* rhombohedral ZnGeN2 (R-3m, No. 166), biaxially strained by +1.5% in the (10-10) plane, cell otherwise fixed: DFT (r2SCAN) calculated electronic band gap 1.12 eV; vs lab value: unstrained ZnGeN2 (orthorhombic, Pna21): band gap = 3.3 eV (direct)
* Ti2CSn MAX phase, shear strain of +4.5% between the [0001] and [1-100] directions: PET-MAD-S 1.6 (machine-learned potential) energy relative to the unstrained structure 8.340 meV per atom, τ 3.887 GPa
* cubic Ba2YPaO6 (Fm-3m, No. 225): MACE-MPA-0 (machine-learned potential) aggregate compressional wave velocity VP 5.486 km/s, transverse acoustic velocity vT in polycrystalline form 3.019 km/s, Debye temperature from elastic constants 385.9 K
* trigonal TaWCrC (P-3m1, No. 164), [0001] axis strained uniaxially by -1.2%: optB88-vdW average DOS within approximately ±0.2 eV of the Fermi level 0.816 states/eV per atom, energy relative to the unstrained structure 2.106 meV per atom, uniaxial stress (tension positive) -4.096 GPa
* K4PCl (P-6m2): PET-MAD-S 1.6 (machine-learned potential) bulk modulus B0 16 GPa
* tetragonal ordered Sc0.4In0.4Al0.2N (I4mm, No. 107), [001] axis strained uniaxially by +0.8%: DFT (PBE) energy relative to the unstrained structure 0.400 meV per atom, uniaxial stress (tension positive) 1.519 GPa
* rhombohedral ScCdInO4 (R3m, No. 160), under 7.5 GPa pressure: DFT (PBEsol) volume 13.0 Å3/atom
* tetragonal Ni2Fe2N (P4/mmm, No. 123): DFT (LDA) magnetic moment 1.08 μB/atom
* tetragonal FeCoB2 (I-4m2, No. 119): SCAN average DOS within approximately ±0.2 eV of the Fermi level 0.304 states/eV per atom, spin polarization ratio near the Fermi energy -42.60 %, maximum spin magnetic moment on a single atom 1.906 μ_B
* Nb (Im-3m): optB88-vdW volume 18.3 Å3/atom; vs lab value: volume = 18.07 Å³/atom (diffraction)
* tetragonal Sr2PbTiO6 (P4/mmm, No. 123): PW91 volume 14.1 Å3/atom
* tetragonal WPt (P4/nmm, No. 129): DFT (PBEsol) (remark: doubtful: it includes the strain energy of another functional's geometry) heat of formation -0.20 eV per atom
* B1 MgTe, starting from the halite prototype: AM05 heat of formation -0.79 eV per atom; vs lab value: MgTe (P63mc): formation enthalpy = -208 kJ/mol (powder, tabulated experimental enthalpy)
* orthorhombic Pt3Zn3SnSb (Pmm2, No. 25): DFT (r2SCAN) average DOS within approximately ±0.2 eV of the Fermi level 0.265 states/eV per atom
* trigonal ordered Sc0.5Al0.5N (P3m1, No. 156), under 10 GPa pressure: DFT (PBE) volume 11.3 Å3/atom
* trigonal IrCuAl2 (P3m1, No. 156): DFT (PBE) volume 14.6 Å3/atom